How well do first-principles methods describe C8H6Cl2N2 (Pca21)?

### Volume
| source | value | notes |
|---|---|---|
| PET-MAD-S 1.6+D3(BJ) (machine-learned potential) | 11.2 Å³/atom | calculated |
| HSE06+D3 | 11.46 Å³/atom | calculated |
| rVV10 | 11.01 Å³/atom | calculated |
| r2SCAN+D3(BJ) | 11.04 Å³/atom | calculated |
| expt. | 11.31 Å³/atom | 293 K, diffraction |

### Band gap
| source | value | notes |
|---|---|---|
| HSE06+D3 | 4.17 eV | calculated |
| MS-PBEl | 3.42 eV | calculated |
| rev-vdW-DF2 | 3.07 eV | calculated |
| r2SCAN+D3(BJ) | 3.33 eV | calculated |
| r2SCAN+rVV10 | 3.31 eV | calculated |
| DFT-LDA | 3.02 eV | calculated |
| DD-r2SCANH | 5.41 eV | calculated |
| rVV10 | 2.99 eV | calculated |
| expt. | 3.8 eV | optical gap, single crystal, along b, 294 K, polarized transmittance |